Calculated properties

At the PET-MAD-S 1.6 (machine-learned potential) level, As6CIn8P [Amm2] (intermediate pair) shows an interaction energy of the pair (negative for attraction) of 0.055 eV.
At the BEEF-vdW level, neutral antisite Rh on the Zn sublattice (RhZn) (next to 4 Cu, 2 Rh and 6 Zn) in Cu2RhZn5 [C2/m] (simulation box of 32 atoms) shows a density of states within about 0.4 eV of the Fermi level of 0.310 states/eV per atom.
According to hybrid DFT (HSE06), a (100)-oriented surface of CoLaO3 [Pnma] (8.0 Å thick layer) (remark: doubtful) has a calculated band gap of 1.3 eV. Experimentally, bulk CoLaO3 (R-3c) has a band gap of 0.3 eV (at an unstated temperature, by optical conductivity).
According to DFT (LDA), neutral interstitial Hf (Hf_{i}) in HfMgO3 [R-3] (simulation box of 40 atoms) has a net spin moment of the cell of 0.003 μB and a largest spin moment on one atom of 0.001 μB.